Q: What does vdW-DF2 give for α-NaVO3?
A: The formation energy is -2.64 eV/atom.
When it is measured, the formation enthalpy is -1148 kJ/mol (298 K, Barin's thermochemical tables).

Task: estimate the PET-OMATPES (a learned potential that was trained on r2SCAN), at its own relaxed structure and not DFT's result for CsNO3 (P31).
Answer: formation energy -1.03 eV/atom
Experiment gives it a formation enthalpy of -506 kJ/mol, or -1.05 eV/atom (298 K).

Task: estimate the r²SCAN result for ilmenite-type CoTiO3.
Answer: formation energy -2.47 eV/atom
In experiments on CoTiO3 (R-3), the formation enthalpy is -1207.5 kJ/mol (trigonal, 298 K).

Q: What does revPBE+D3 give for LiIn (Fd-3m)?
A: The formation energy is -0.32 eV/atom.

Task: estimate the r2SCAN, corrected for spin-orbit coupling result for alpha-Cs3Sb2Cl9 (No. 150).
Answer: formation energy -1.64 eV/atom

Task: estimate the revPBE result for marcasite-type OsP2 (Pnnm).
Answer: formation energy -0.50 eV/atom
In the lab, it shows a formation enthalpy of -31.5 kcal/mol, or -0.455 eV/atom (298 K).

Q: What does optB86b-vdW give for Ba4Ge3S9Cl2 (P63)?
A: The formation energy is -1.50 eV/atom.

Task: estimate the PBE+D3 result for monoclinic In6S7 (No. 11).
Answer: formation energy -0.58 eV/atom

Task: estimate the BEEF-vdW result for monoclinic KZn4(BO3)3 (No. 13).
Answer: formation energy -1.97 eV/atom

Task: estimate the GGA-PBEsol result for chalcopyrite CuGaS2 (No. 122).
Answer: formation energy -0.61 eV/atom

Q: What does SCAN give for Cs2NaBiCl6 (Fm-3m)?
A: The formation energy is -1.85 eV/atom.

Task: estimate the OFR2 result for ferroelectric Sn2P2S6.
Answer: formation energy -0.37 eV/atom

Q: What does GGA-PBEsol give for CaFe4Sb12 skutterudite?
A: The formation energy is -0.20 eV/atom.

Q: What does revPBE+D3 give for D8₈ Mn5Si3?
A: The formation energy is -0.50 eV/atom.
Experiment gives it a formation enthalpy of -200.9 kJ/mol (298 K).

Q: What does vdW-DF3-opt2 give for monoclinic SrCrO4 (No. 14)?
A: The formation energy is -2.60 eV/atom.
Experimentally, it has a formation enthalpy of -1435 kJ/mol (monoclinic).

Q: What does r2SCAN+rVV10, corrected for spin-orbit coupling give for monoclinic RbPb2Cl5 (No. 14)?
A: The formation energy is -1.62 eV/atom.

Q: What does GGA-PBE give for CaF2-type CoSi2?
A: The formation energy is -0.47 eV/atom.
Experiment gives CoSi2 (Fm-3m) a formation enthalpy of -24.6 kcal/mol (298 K).

Q: What does rVV10 give for K2Si4O9 wadeite?
A: The formation energy is -2.73 eV/atom.
Experiment gives K2Si4O9 (phase not stated) a formation enthalpy of -1035 kcal/mol (298 K, crystalline, from the elements).

Task: estimate the vdW-DF-cx result for orthorhombic BaLa2In2Se7 (No. 55).
Answer: formation energy -1.48 eV/atom

Q: What does vdW-DF-cx give for MnP-type PdGe (No. 62)?
A: The formation energy is -0.49 eV/atom.

Q: What does BLYP give for MnP-type IrSi (No. 62)?
A: The formation energy is -0.55 eV/atom.
In the lab, it shows a formation enthalpy of -134 kJ/mol (298 K).

Task: estimate the HSE06, corrected for spin-orbit coupling result for marcasite FeTe2 (No. 58).
Answer: formation energy -0.01 eV/atom
Experimentally, it has a formation enthalpy of -17.2 kcal/mol (298 K).

Q: What does r²SCAN give for demicheleite-(I) (BiSI)?
A: The formation energy is -0.49 eV/atom.
In the lab, it shows a formation enthalpy of -121.2 kJ/mol, or -0.4187 eV/atom (powder, 298 K, EMF with an ionic-liquid electrolyte).

Q: What does r2SCAN0 give for trirutile ZnTa2O6?
A: The formation energy is -2.84 eV/atom.

Q: What does r2SCAN+D4 give for monoclinic LaSbS2Br2 (No. 14)?
A: The formation energy is -1.53 eV/atom.

Q: What does optB88-vdW give for α-ThC2 (No. 15)?
A: The formation energy is -0.38 eV/atom.
When it is measured, the formation enthalpy is -117.2 kJ/mol, or -0.4049 eV/atom (monoclinic, 298 K).

Q: What does PET-OMATPES (a learned potential that was trained on r2SCAN), at its own relaxed structure and not DFT's give for Heusler Co2FeSi?
A: The formation energy is -0.43 eV/atom.
In the lab, it shows a formation enthalpy of -154 kJ/mol, or -0.398 eV/atom (powder, 298 K, high-temperature direct synthesis calorimetry).

Q: What does PBE0 give for monoclinic Ca4LaO(BO3)3 (No. 8)?
A: The formation energy is -3.09 eV/atom.

Q: What does revTPSS give for Cu2ZnGeSe4 (I-4)?
A: The formation energy is -0.27 eV/atom.

Task: estimate the r2SCAN+rVV10 result for vacancy-ordered double perovskite Rb2SnBr6 (No. 225).
Answer: formation energy -1.40 eV/atom

Q: What does B3LYP give for YbFe2O4 (R-3m)?
A: The formation energy is -2.34 eV/atom.

Task: estimate the HSE06+D3 result for tetragonal SrO2 (No. 139).
Answer: formation energy -2.05 eV/atom
As measured, it has a formation enthalpy of -641.42 kJ/mol (298 K).